Cd₅ZnS₅Se (space group P2), uniaxially strained by +1.5% along [001] / SevenNet-l3i5 (machine-learned potential) / strain-induced change in total energy 0.579 meV atom⁻¹ / axial stress under uniaxial loading (tensile positive) 0.495 GPa
B2 AuZn (space group Pm-3m) / PBEsol / elastic stiffness constant C44 57.64 GPa / ν_VRH 0.426; vs measured: C44 = 66.6 GPa (single crystal, 0 K, resonant ultrasound spectroscopy)
ε-InSe (space group P-6m2), -1.5% biaxial strain in the (0001) plane / PBE+D3(BJ) / out-of-plane strain normal to (0001) 1.103 %
Zr2AlN (space group P63/mmc) / WC / density of states within about 0.2 eV of the Fermi energy 0.388 states/eV per atom